DFT results

GeSb2Se2Te2 in Pmm2
functional: DFT-HSE06
remark: doubtful: the step to a band edge, which was taken from another method's bands, may not hold here
calculated lowest direct band-gap energy E$_{dir}$: 0.314 eV

W3Mo5N8 in Cm
functional: DFT-r2SCAN
mean atomic volume: 10.2 Å3/atom

MoSeTe in P-6m2, P-6m2 order with 7% unlike pairs
functional: PBE0@PBE
calculated energy band gap: 1.34 eV

monoclinic Ti$_4$HCl in P2/m, No. 10
functional: revPBE
mean atomic volume: 14.8 Å3/atom

tetragonal TaW$_2$Co$_2$ in I4/mmm, No. 139
functional: DFT-PBE
calculated density: 15.46 g/cc
nearest-neighbor distance averaged over all atoms: 2.586 angstrom
unit cell dimension a: 3.143 angstrom
cell parameter along the c axis: 14.49 angstrom
average of the 8 shortest interatomic distances from the Co site: 2.572 angstrom

tetragonal In$_5$AlAs$_6$ in P$\bar{4}$m2, No. 115, at a pressure of 6 GPa
functional: DFT-PBEsol
calculated energy band gap: 0.37 eV

orthorhombic MgCrO$_4$ in Cmcm, No. 63, uniaxially strained by -1% along [001]
functional: PET-OMAD-S (machine-learned potential)
mean atomic volume: 12.0 Å3/atom
experiment: unstrained MgCrO4 (Cmcm): volume 11.78 Å³/atom (diffraction)

orthorhombic TaTi$_3$Si$_3$Ge in Pmm2, No. 25
functional: DFT-PBEsol
unit cell dimension a: 3.576 angstrom
b-axis lattice constant: 4.421 angstrom
cell parameter along the c axis: 7.512 angstrom
calculated density: 6.732 g/cc
nearest-neighbor distance averaged over all atoms: 2.575 angstrom
shortest Si–neighbor distance in the first coordination shell: 2.551 angstrom

tetragonal ZrTaC$_2$ in P4/mmm, No. 123, (001) in-plane biaxial strain of -0.8%
functional: DFT-PBE
out-of-plane strain normal to (001): 0.308 %

rhombohedral ordered GaP$_{0.2}$As$_{0.8}$ in R3m, No. 160, (0001) in-plane biaxial strain of +0.5%
functional: DFT-r2SCAN
calculated lowest direct band-gap energy E$_{dir}$: 1.101 eV
experiment: unstrained GaP0.2As0.8 (alloy, F-43m): band gap 1.65 eV (300 K, direct, electroreflectance)

trigonal ordered In$_{0.5}$Ga$_{0.5}$P in P3m1, No. 156, (0001) in-plane biaxial strain of +1.5%
functional: DFT-PBE
mean atomic volume: 24.2 Å3/atom

YSc2InN4 in P2/m, +0.5% uniaxial strain along [001]
functional: PET-MAD-S 1.6 (machine-learned potential)
energy difference ΔE with respect to the unstrained lattice: 0.324 meV atom⁻¹
σ$_{uniaxial}$ (tensile > 0): 1.580 GPa

monoclinic ordered Sn$_{0.5}$Si$_{0.5}$S$_2$ in C2, No. 5
functional: DFT-r2SCAN
electron effective mass: 0.75 m_0

MgZnSiO4 in Imma
functional: PBE+D3(BJ)
electron effective mass: 0.33 m_0

zinc-blende Si$_{0.5}$Ge$_{0.5}$, (001) in-plane biaxial strain of +0.8%
functional: GFN1-xTB (tight binding)
mean atomic volume: 23.3 Å3/atom

monoclinic ordered Mg$_{0.5}$Zn$_{0.5}$O in Cm, No. 8
functional: HSE06@PBE
calculated lowest direct band-gap energy E$_{dir}$: 3.625 eV
experiment: Mg0.5Zn0.5O (alloy, P63mc): band gap 4.5 eV (film)